First-principles data

HISS predicts that In3AsSb2 in P63mc has a cell volume per atom of 32.1 Å^3/atom.
OFR2 gives AuGeSiP3 in Cm a cell volume per atom of 19.7 Å^3/atom.
PET-OMAD-S (machine-learned potential) gives WO3 in Pbcm, No. 57 a cell volume per atom of 13.9 Å^3/atom. Experimentally, WO3 (P21/c) has a volume of 13.24 Å³/atom (diffraction).
optPBE-vdW predicts that ZnHf2In3 in P2/m, No. 10 has a cell volume per atom of 21.0 Å^3/atom.
rigid-ion Morse (force field) predicts that BaO in P63mc (remark: doubtful: it relaxed to a cell whose proportions differ from the given one's by over 8%) has a cell volume per atom of 24.5 Å^3/atom.
r²SCAN+D3(BJ)-ATM+SOC predicts that PdInAgCu in P4mm, No. 99 has a cell volume per atom of 16.1 Å^3/atom.
AM05 predicts that MoCu3 in P63/mmc, No. 194 has a cell volume per atom of 12.4 Å^3/atom.
HSE06 hybrid DFT predicts that NaMnCl3 in R-3 (+3% biaxial strain in the (11-20) plane) has a cell volume per atom of 24.6 Å^3/atom. Measurements on unstrained NaMnCl3 (R-3) find a volume of 23.36 Å³/atom (diffraction).
PET-OMat-S (machine-learned potential) predicts that Y4GaPS2 in P2/m has a cell volume per atom of 22.7 Å^3/atom.
N12 predicts that Ag2Pd3Zn in P4/mmm, No. 123 has a cell volume per atom of 15.2 Å^3/atom.
SevenNet-l3i5 (machine-learned potential) gives Zr3C2N in I4/mmm a cell volume per atom of 12.9 Å^3/atom.
GGA-PBEsol gives Ag2MgGeS2Te2 in Fmm2, No. 42 a cell volume per atom of 26.0 Å^3/atom.